Task: estimate the DFT-HSE06 result for the (10-10) surface of NiAgBi2 (P-3m1) (11.1 Å film).
Answer: electron work function 4.14 eV

Q: What does PET-OMat-S (machine-learned potential) give for a (110) slab of Ti$_{4}$Mo$_{3}$ (C2/m) (8.0 Å slab)?
A: The E$_{surf}$ is 2.08 J m-2.

Task: estimate the DFT-PBEsol result for neutral Ge on the Si site (Ge$_{\mathrm{Si}}$) (site 1 of 6) in ordered Sn$_{0.3}$Ge$_{0.1}$Si$_{0.6}$ (Cm) (30 atoms per supercell, pure elements as reference).
Answer: defect formation enthalpy ΔH$_{f}$ -0.10 eV

Task: estimate the DFT-PBEsol result for Na$_{3}$Sr$_{3}$Sb$_{2}$Bi (P$\bar{6}$2m) (remark: without LO-TO splitting).
Answer: highest optical phonon frequency at Γ 197 cm^-1

Task: estimate the SevenNet-0 (machine-learned potential) result for Rh$_{2}$Co$_{3}$Ni (P3m1).
Answer: heat of formation 0.06 eV atom⁻¹

Task: estimate the r2SCAN+SOC result for a (100) slab of InGa$_{2}$P$_{2}$Sb (Imm2) (8.1 Å slab) (remark: doubtful: it includes the strain energy of another functional's geometry).
Answer: E$_{surf}$ 0.56 J m-2

Task: estimate the DFT-r2SCAN result for IrO$_{2}$ (P4$_{2}$/mnm).
Answer: average volume per atom 10.6 Å³ per atom
In experiments on it, the volume is 10.68 Å³/atom (diffraction).

Q: What does MS0 give for neutral Sr on the Ta site (Sr$_{\mathrm{Ta}}$) (site 1 of 2) in NaSr$_{2}$Ta$_{3}$O$_{9}$ (P$\bar{3}$m1) (45 atoms per supercell, pure elements as reference) (remark: doubtful: it includes the strain energy of another functional's geometry)?
A: The defect formation enthalpy ΔH$_{f}$ is 0.40 eV.

Q: What does DFT-PBEsol give for KAgReBr$_{5}$Cl (P1)?
A: The average volume per atom is 31.1 Å³ per atom.

Task: estimate the HISS result for Te substituting for S in GeS2 (I-42d) (1 in 32).
Answer: calculated largest E$_{g}$ near the Fermi energy 3.425 eV and calculated highest occupied to lowest unoccupied eigenvalue gap 3.425 eV
As measured, undoped GeS2 (phase not stated) has a band gap of 3.4 eV.

Q: What does r2SCAN+D4 give for a (100) slab of MgZn$_{2}$S$_{2}$Te (Imm2) (6.0 Å slab)?
A: The electron affinity is 3.28 eV.

Task: estimate the DFT-PBEsol result for LaY$_{5}$As$_{6}$ (C2/m).
Answer: compression modulus 80 GPa

Task: estimate the DFT-HSE06 result for neutral As on the Sb site (As$_{\mathrm{Sb}}$) in ordered In$_{0.2}$Al$_{0.8}$As$_{0.8}$Sb$_{0.2}$ (R3m) (40 atoms per supercell, pure elements as reference) (remark: doubtful: it includes the strain energy of another functional's geometry).
Answer: defect formation enthalpy ΔH$_{f}$ -0.83 eV

Task: estimate the DFT-PBEsol result for a Ni atom occupying a Rh lattice site (Ni$_{\mathrm{Rh}}$) (11-fold site) in SrRh$_{6}$Sb$_{3}$As (P$\bar{6}$m2) (1/18 substitution).
Answer: density of electronic states g(E) within roughly 0.4 eV on either side of the Fermi level 0.469 states/eV per atom

Task: estimate the optB86b-vdW result for ordered LaTa$_{2}$Si$_{0.5}$Ge$_{1.5}$C (I4mm) (remark: doubtful: it includes the strain energy of another functional's geometry).
Answer: ΔH$_{mix}$ relative to LaTa$_{2}$Si$_{2}$C (P4/mmm) and LaTa$_{2}$Ge$_{2}$C (P4/mmm) -0.784 meV/atom

Q: What does DFT-PBEsol give for a (010) slab of Mg$_{2}$Ga$_{2}$Al$_{3}$ (C2/m) (10.1 Å slab)?
A: The E$_{surf}$ is 1.02 J m-2.

Q: What does DFT-PBEsol give for a Hf atom occupying a Zr lattice site (Hf$_{\mathrm{Zr}}$) (next to 3 C) in Zr$_{3}$AlCN (P$\bar{3}$m1) (1/18 substitution)?
A: The substitution energy E$_{sub}$ is -0.07 eV.

Task: estimate the MS-B86bl result for Sr$_{2}$Rh$_{4}$BiSb$_{3}$ (C222).
Answer: density of electronic states g(E) within roughly 0.4 eV on either side of the Fermi level 0.668 states/eV per atom

Task: estimate the DFT-PBEsol result for a (110) slab of HfZrRuCo (F$\bar{4}$3m) (6.7 Å slab).
Answer: density of electronic states g(E) within roughly 0.2 eV on either side of the Fermi level 0.721 states/eV per atom, degree of spin polarisation around E$_{F}$ 2.01 % and max. atomic spin moment m$_{s}$ 0.355 Bohr magnetons

Q: What does DFT-HSE06 give for a (100) slab of KLi$_{2}$Sb (Pmmn) (14.2 Å slab)?
A: The mean nearest-neighbour distance is 2.910 Å, the slab thickness between the outermost nuclei is 11.91 Å and the minimum interatomic distance is 2.641 Å.

Task: estimate the DFT-r2SCAN result for a (001) slab of AgCuO$_{2}$ (P2$_{1}$/c) (7.2 Å slab).
Answer: E$_{surf}$ 1.17 J m-2

Task: estimate the DFT-PBEsol result for MnV$_{2}$WO$_{8}$ (Cmmm).
Answer: average volume per atom 10.1 Å³ per atom

Q: What does r2SCAN+D3(BJ)-ATM give for Rb$_{2}$SnBr$_{2}$Cl$_{4}$ (I4/mmm) (remark: doubtful)?
A: The reciprocal of the direction-averaged inverse hole effective mass is 1.255 m_e.

Task: estimate the DFT-HSE06 result for ordered Cs$_{1.75}$K$_{0.25}$CdPb (Cm) (dopants close together).
Answer: calculated largest E$_{g}$ near the Fermi energy 0.459 eV and calculated highest occupied to lowest unoccupied eigenvalue gap 0.459 eV

Q: What does DFT-PBEsol give for a neutral vacancy on the C sublattice (V$_{\mathrm{C}}$) (next to 6 Ti) in Ti$_{3}$CrC$_{4}$ (R$\bar{3}$m) (simulation box of 32 atoms)?
A: The density of electronic states g(E) within roughly 0.4 eV on either side of the Fermi level is 0.414 states/eV per atom, the degree of spin polarisation around E$_{F}$ is 11.48 %, the total magnetization of the cell is 0.835 Bohr magnetons and the max. atomic spin moment m$_{s}$ is 0.677 Bohr magnetons.

Task: estimate the DFT-r2SCAN result for a neutral vacancy on the O sublattice (V$_{\mathrm{O}}$) in Sr$_{2}$PtNiO$_{6}$ (R$\bar{3}$) (40 atoms per supercell, pure elements as reference).
Answer: defect formation enthalpy ΔH$_{f}$ 1.29 eV

Task: estimate the DFT-r2SCAN result for a (100) slab of NbRh$_{2}$Zn (I4/mmm) (4.0 Å slab).
Answer: mean nearest-neighbour distance 2.600 Å, slab thickness between the outermost nuclei 2.468 Å and minimum interatomic distance 2.556 Å

Task: estimate the DFT-HSE06 result for Ag$_{2}$HPO$_{4}$ (P3$_{1}$12).
Answer: calculated largest E$_{g}$ near the Fermi energy 2.928 eV and calculated highest occupied to lowest unoccupied eigenvalue gap 2.928 eV

Q: What does DFT-HSE06 give for the (010) surface of Ba2YS3 (C2/m) (12.6 Å film)?
A: The electron work function is 2.24 eV.

Q: What does r2SCAN+rVV10 give for a neutral vacancy on the Zr sublattice (V$_{\mathrm{Zr}}$) in ZrRhAs (P31m) (simulation box of 27 atoms) (remark: doubtful: the average over energy may be far from the value at the Fermi level itself, and can even change the other way)?
A: The density of electronic states g(E) within roughly 0.4 eV on either side of the Fermi level is 0.518 states/eV per atom.

Task: estimate the DFT-r2SCAN result for a (010) slab of MnFe$_{2}$Co$_{3}$ (Cmmm) (4.0 Å slab).
Answer: density of electronic states g(E) within roughly 0.2 eV on either side of the Fermi level 0.625 states/eV per atom, degree of spin polarisation around E$_{F}$ -50.58 % and max. atomic spin moment m$_{s}$ 3.588 Bohr magnetons

Task: estimate the DFT-r2SCAN result for a neutral vacancy on the Nb sublattice (V$_{\mathrm{Nb}}$) in ferroelectric LiNbO$_{3}$ (simulation box of 40 atoms).
Answer: average outward movement of the atoms coordinating the defect site 0.268 Å and largest displacement of a host atom 0.542 Å